DFT results

| crystal | space group | case | functional | remark | result | measured |
|---|---|---|---|---|---|---|
| Ni5SbTe2 | I4/mmm | - | r2SCAN meta-GGA | - | electrical resistivity of a square nanowire 8 nm wide at 300 K (r2SCAN) 26.9 μΩ-cm | - |
| palmierite-type barium orthophosphate | - | - | r2SCAN meta-GGA | - | clamped-ion permittivity ε∞ computed with the r2SCAN functional 3.11 | - |
| orthorhombic InLa₂N₃ | Pnma | - | r2SCAN meta-GGA | - | magnetic moment per atom 0.0 μB/atom | - |
| monoclinic ordered Hg₀.₂₅Zn₀.₇₅Sb₂ | P2₁ | - | r2SCAN+rVV10 | - | bulk modulus 46 GPa | - |
| tetragonal TaSiP | P4/nmm | spin-orbit: if heavy | Ziman's formula (on r2SCAN's electron-phonon coupling, with PBEsol's spin-orbit correction) | - | temperature coefficient of the phonon-limited resistivity at 300 K (r2SCAN, with any spin-orbit correction) 0.397 % per K | - |
| monoclinic ordered Zr₀.₅Ti₀.₅O₂ | P2/c | - | HSE06 hybrid DFT | - | calculated band gap 4.7 eV | Zr0.5Ti0.5O2 (alloy, Pbcn): band gap = 3.65 eV (diffuse reflectance at room temperature) |
| orthorhombic Ce₃La₂CaBa₂O₁₂ | Amm2 | - | r2SCAN meta-GGA | - | magnetic moment per atom 0.0 μB/atom | - |
| orthorhombic NaK₂TeSe₂Cl | Amm2 | (011)-oriented surface | r2SCAN+rVV10 | may be polar | surface energy σ 0.3 J/m2 | - |
| tetragonal MnMg₄Te₄S | I4̄ | - | r2SCAN+rVV10 | - | highest longitudinal piezoelectric charge constant 4.5 pC/N; maximum longitudinal piezoelectric constant e33 0.18 C m⁻²; maximum e31,f 0.17 C m⁻²; hydrostatic charge constant (dh) 0.0 pC/N; largest shear component of the piezoelectric tensor dij 7.9 pC/N | - |
| triclinic GaInAuAgTe₃Se | P1 | temperature: 300 | Boltzmann equation in PET-MAD, on a structure that the potential relaxed and DFT didn't | - | mean lattice thermal conductivity κL at 300 K (BTE, machine learning potential) 0.42 W/m-K; κph at 300 K along the most thermally conductive direction, from the BTE using a machine learning potential (MLP) 0.50 W/m-K; MLIP-BTE phonon thermal conductivity at 300 K, minimised over all directions 0.36 W/m-K; max/min LTC anisotropy at 300 K (MLIP-BTE) 1.40; average lattice thermal conductivity without isotope scattering at 300 K from the Boltzmann transport equation with a machine-learned interatomic potential 0.43 W/m-K; mean frequency-normalised phonon linewidth at 300 K from MLIP-based Boltzmann transport 5.50 % | - |
| rhombohedral Co₄Mn | R3̄m | - | r2SCAN meta-GGA | - | shear modulus μ 102 GPa; elastic modulus (E) 259 GPa | - |
| rock-salt lutetium monosulfide | - | - | r2SCAN meta-GGA | - | crystallographic density Dx 8.86 g/cm³; ΔE vs. competing phases -13 meV per atom; E_coh 5.68 eV atom⁻¹; total density of states (TDOS) at EF 0.41 per eV per atom | - |